crystal  space group  case  functional  remark  formation energy [eV/atom]  experimental value
δ′-NbN  P63/mmc  -  r2SCAN+D3(BJ)  -  -1.38  NbN (phase not stated): formation enthalpy = -59 kcal/mol (298 K)
NbP2O7  Pa-3  -  DFT-LDA  doubtful: it includes the strain energy of another functional's geometry  -2.52  -
intermetallic HfTi2  C2/m  -  GGA-PBEsol  -  0.10  -
tin platinum sulfide SnPtS4  C2/m  -  rev-vdW-DF2  -  -0.51  -
eta-AuSn4  Ccce  -  GGA-PBE  -  -0.07  AuSn4 (η, PtSn4 type, Aea2): formation enthalpy = -39.5 kJ/mol
silver indium bismuth oxide Ag3In2BiO6  C2/m  -  revPBE+D3(BJ)  -  -0.91  -
ruthenium nickel germanide RuNiGe2  P2_1  -  revPBE  doubtful: it includes the strain energy of another functional's geometry  -0.18  -
ordered W0.5Mo0.5B2  R3m  -  PET-MAD-S 1.6 (machine-learned potential)  -  -0.41  -
InAlGaN3  Cm  -  PET-OMat-S+D3(BJ) (machine-learned potential)  -  -0.68  -
thorium tungsten boride ThWB4  Cmmm  -  r2SCAN+SOC  doubtful: it includes the strain energy of another functional's geometry  -0.55  -
ordered Sr0.75Ca0.25Pb3  Im-3m  -  PET-OMAD-S (machine-learned potential)  -  -0.39  -
TiBiScRuO6  R3  -  r2SCAN meta-GGA  doubtful: it includes the strain energy of another functional's geometry  -2.26  -
ScSbSeTe2  R3m  -  PBE+D3(BJ)  -  -0.77  -
niobium tungsten telluride NbWTe4  -  isolated sheet  MACE-MPA-0 (machine-learned potential)  -  -0.28  -
InGaAl2P3N  Pm  -  MACE-MPA-0 (machine-learned potential)  -  -0.43  -
intermetallic CoAgAl2  P4/mmm  -  DFT-LDA  doubtful: it includes the strain energy of another functional's geometry  -0.39  -
hafnium tin platinum sulfide HfSnPt2S8  C2/m  -  DFT-LDA  doubtful: it includes the strain energy of another functional's geometry  -0.75  -
Cd2P3I  C2/c  -  GGA-PBE  -  -0.27  -
BaCaTiRuO6  Pmmm  -  GGA-PBE  -  -2.42  -
HfSiO4  P2  -  revPBE  doubtful: it includes the strain energy of another functional's geometry  -2.84  HfSiO4 (I41/amd): formation enthalpy = -2050 kJ/mol (powder, 298 K, drop solution calorimetry)
Sn3SiGe5C9  P31m  -  TPSS  doubtful: it includes the strain energy of another functional's geometry  0.44  -
Cs2PtC2  P-3m1  -  DFT-LDA  doubtful: it includes the strain energy of another functional's geometry  -0.03  -
LiSbS2  C2/c  -  PET-OMat-S (machine-learned potential)  -  -0.68  -
In4PAs2Sb  Pmm2  -  MACE-MPA-0 (machine-learned potential)  -  -0.20  -